Simulation summary

PrBi2O4Cl (space group P4/mmm, No. 123) was studied in vdW-DF-cx, where its ρ equals 7.89 g/cm3 and its energy above the lowest-energy combination of other phases equals -58 meV atom⁻¹. Within r2SCAN+rVV10, matlockite-type barium fluoride chloride is found to have a V/N of 22.9 Å3/atom. Measurements on it find a volume of 23.56 Å³/atom (diffraction). La4P3S (space group Cmmm, No. 65) was studied in r2SCAN+rVV10, where its ρ equals 5.22 g/cm3, its energy above the lowest-energy combination of other phases equals 2 meV atom⁻¹, its atomization energy per atom equals 5.86 eV per atom and its N(EF) equals 0.24 per eV per atom. The (031) surface of Y3Pt2Ga9 (space group Immm) was studied in DFT-r2SCAN (remark: perhaps lowered by a distortion), where its surface energy equals 1.17 J m-2. Cu3GeSe4 (space group I-42m, No. 121) was studied in DFT-r2SCAN, where its formation energy of the most stable exchange antisite pair equals 0.93 eV. Zr2Co3Si5 (space group Ibam, No. 72) was studied in DFT-r2SCAN (remark: the magnetic order is undecided), where its maximum local magnetic moment equals 0.50 μ_B, its volume magnetization μ0M equals 0.00 T, its Fermi-level spin polarization magnitude equals 0.00 % and its lowest energy among non-FM spin configurations, referenced to FM equals -2 meV per magnetic atom. Lu7Bi8RuO32 (space group P1) was studied in B3LYP, where its net magnetization equals 0.00 μB/atom. Hf2ZrSi2 (space group Pmc21, No. 26) was studied in DFT-r2SCAN, where its modulus of rigidity equals 102 GPa and its E equals 249 GPa. As_Cd in Cd2ZnTe2Se (space group Cmc21, No. 36) was studied in the study of a defect in HSE06 (with r2SCAN's lattice and size correction), where its EC − ED (HSE06) equals 0.34 eV, its HSE06 acceptor ionisation energy of the defect, measured from the top of the valence band equals 1.42 eV and its HSE06 ionization energy of the deepest defect level, measured from the nearer band edge equals 0.34 eV. Within DFT-r2SCAN, CrTe7S7O29(SO3) (space group P1, No. 1) is found to have an incompressibility of 30 GPa. P2Te4O13 (space group P21/c) was studied in DFT-r2SCAN, where its clamped-ion permittivity ε∞ computed with the r2SCAN functional equals 4.08. Within DFT-r2SCAN, ZrRhGa (space group P-62m, No. 189) is found to have an incompressibility of 163 GPa. Within r2SCAN+rVV10, orthorhombic barium disilicate is found to have an incompressibility of 60 GPa. Within r2SCAN+rVV10, PbFCl-type calcium chloride fluoride is found to have a calculated minimum direct band gap of 6.25 eV. A (0001) slab of MgZnNiTi3O9 (space group P3, No. 143) was studied in the study of adsorption in HSE06 (starting from r2SCAN's structures) (remark: on one of two sides that nearly tie), where its hydrogen adsorption energy calculated with the HSE06 hybrid functional equals 0.79 eV. Within r2SCAN+rVV10, a (1 0 1) slab of stannite-type Cu2HgGeTe4 is found to have a surface energy of 0.50 J m-2. La5V3O7S6 (space group Pmmn) was studied in r2SCAN+rVV10, where its E_f equals -2.85 eV per atom. Within DFT-r2SCAN, a (2 0 1) slab of Pr2ErSi2 (space group P4/mbm, No. 127) is found to have a WF of 3.40 eV. Within DFT-r2SCAN, Cu3Pb (space group Pmmn, No. 59) is found to have a calculated band gap Eg of 0.00 eV. A (1 0 0) slab of SrCoRuO5 (space group C2/c, No. 15) (on: cation) was studied in DFT-r2SCAN, where its energy of adsorption of H2O at a metal or metalloid ion site equals -0.87 eV. HgIn4P4S (space group R3m, No. 160) was studied in DFT-r2SCAN, where its net magnetization equals 0.00 μB/atom. Hf7Ta(P2O7)8 (space group P1) was studied in DFT-r2SCAN (remark: the magnetic order is undecided), where its net magnetization equals 0.01 μB/atom. CaPdF4 (space group I4/mcm, No. 140) was studied in DFT-r2SCAN, where its ρ equals 4.60 g/cm3, its energy above the lowest-energy combination of other phases equals 11 meV atom⁻¹ and its atomization energy per atom equals 4.42 eV per atom. In the lab, it shows a density of 4.58 g/cm³ (KBrF4 type, X-ray). Within DFT-r2SCAN, the (100) surface of CsHg2Bi (space group Pnma) is found to have a WF of 2.55 eV. Pd4Cu5 (space group I4/mmm, No. 139) was studied in DFT-r2SCAN, where its V/N equals 13.1 Å3/atom. A (10-10) slab of PdBi (space group P63/mmc, No. 194) was studied in DFT-r2SCAN, where its WF equals 4.23 eV. A (3 1 0) slab of quadruple perovskite SrCu3Fe4O12 was studied in DFT-r2SCAN, where its surface energy equals 1.19 J m-2. barium bromate (Ba(BrO3)2) (space group C2/c, No. 15) was studied in DFT-HSE06, where its HSE06 Fermi surface complexity factor for electrons equals 3.4, its HSE06 electron effective mass along the lightest direction equals 0.79 m₀, its HSE06 electron effective mass along the heaviest direction equals 16.45 m₀, its min[E_CB2(k) − E_CB1(k)] for k near the CBM (HSE06) equals 0.30 eV, its assured Fermi surface complexity factor for electrons from HSE06 equals 3.2 and its assured electron density-of-states effective mass (HSE06) equals 2.97 m₀. ScTeSe (space group Cmcm, No. 63) was studied in r2SCAN+rVV10, where its ρ equals 5.26 g/cm3, its energy above the lowest-energy combination of other phases equals 68 meV atom⁻¹, its atomization energy per atom equals 4.57 eV per atom and its N(EF) equals 0.20 per eV per atom. HgTi6N4 (space group Cmcm) was studied in r2SCAN+rVV10, where its Wulff shape elongation equals 1.11, its flatness of the crystal's equilibrium form equals 1.019, its mean surface energy of the equilibrium morphology equals 2.03 J m-2 and its E_form (5 nm NP) equals -1.328 eV per atom. Within DD-r2SCANH with spin-orbit coupling, Cd5Se4S (space group I-4m2) is found to have a calculated band gap Eg of 1.82 eV. NaBa4B3N6 (space group Im-3m) was studied in G0W0 with spin-orbit coupling, where its calculated band gap Eg equals 3.74 eV.